With r²SCAN, we obtain for CaMg2Bi2 in P-3m1 (-0.5% uniaxial strain along [1-100]) (remark: without LO-TO splitting) a highest phonon wavenumber at q = 0 (without LO–TO splitting) of 240 cm-1. With PET-OMat-S (machine-learned potential), we obtain for FeCoPt2B2 in Fmm2, No. 42 a formation energy from the elements of -0.03 eV atom⁻¹. In the lab, LiTaO3 (R3c) shows a band gap of 4.6 eV. With HSE06@PBE, we obtain for LiNbO3-type LiTaO3 a calculated band gap Eg of 5.71 eV. Calculations on PtCoNi2Si4 in Pm (+0.8% uniaxial strain along [010]) with GFN1-xTB (tight binding) (remark: doubtful: it relaxed to a cell whose proportions differ from the given one's by over 8%) yield an energy relative to the unstrained structure of 0.298 meV atom⁻¹ and a uniaxial tensile stress (negative in compression) of 0.661 GPa. Calculations on LaYTa2O8 in P2, No. 3 (-1% biaxial strain in the (010) plane) with GGA-PBEsol yield a unit-cell parameter a of 5.146 Å, a b of 5.612 Å, a c of 5.325 Å, a calculated density of 7.806 g/cc, an average nearest-neighbor distance of 1.986 Å and a d_min(Ta–first shell) of 1.871 Å. Calculations on β-Li3VO4 with r²SCAN yield a minimum optical phonon frequency ω_min at the Γ point (imaginary modes negative) of 145.1 cm-1, an average electronic part of the relative permittivity of 3.063 and a long-wavelength refractive index n∞ averaged over polarisation directions of 1.750. Calculations on Bi2SeTe2 in C2/m with PBE+D3(BJ) yield an average distance from the Bi site to its first coordination shell of 3.028 Å. With GGA-PBE, we obtain for TiN (+1% uniaxial strain along [001]) (remark: without LO-TO splitting) a highest phonon wavenumber at q = 0 (without LO–TO splitting) of 515 cm-1. As measured, unstrained GaS (β, P63/mmc) has a highest zone-centre phonon of 360.7 cm⁻¹ (293 K, A1g, Raman-active modes, Raman scattering). Calculations on 2H-GaS (+1% biaxial strain in the (0001) plane) with MACE-MPA-0+D3(BJ) (machine-learned potential) (remark: without LO-TO splitting) yield a highest phonon wavenumber at q = 0 (without LO–TO splitting) of 348 cm-1. Calculations on LiFeP in P4/nmm, No. 129 with GGA-PBEsol yield a minimum optical phonon frequency ω_min at the Γ point (imaginary modes negative) of 248.6 cm-1. With GGA-PBE, we obtain for MgZnO2 in Cmmm a formation energy from the elements of -2.00 eV atom⁻¹. Experiment gives GeS0.25Se0.75 (alloy, Pnma) a band gap of 1.27 eV (nanostructure, diffuse reflectance). Calculations on Ge4SSe3 in Pm, No. 6 (at 1 GPa) with rev-vdW-DF2 yield a calculated band gap Eg of 0.63 eV. With rSCAN, we obtain for GaTa in Cmmm, No. 65 (+3% uniaxial strain along [010], other dimensions held) an electronic DOS in a window of about ±0.2 eV centered on the Fermi energy of 0.422 states/eV per atom, an average Fermi velocity of 5.583 10⁵ m/s, an energy relative to the unstrained structure of 11.32 meV atom⁻¹ and a uniaxial tensile stress (negative in compression) of 7.009 GPa. With GGA-PBE, we obtain for NiP in P6_3/mmc, No. 194 (on the lattice of NiAs) a minimum optical phonon frequency ω_min at the Γ point (imaginary modes negative) of -55.76 cm-1. Calculations on AgLi7O4 in P2/m, No. 10 with MACE-MPA-0 (machine-learned potential) (remark: without LO-TO splitting) yield a highest phonon wavenumber at q = 0 (without LO–TO splitting) of 750 cm-1. Calculations on rutile GeO2 in P4_2/mnm, No. 136 (+1.6% biaxial strain in the (001) plane) with GGA-PBE yield a minimum optical phonon frequency ω_min at the Γ point (imaginary modes negative) of 157.2 cm-1.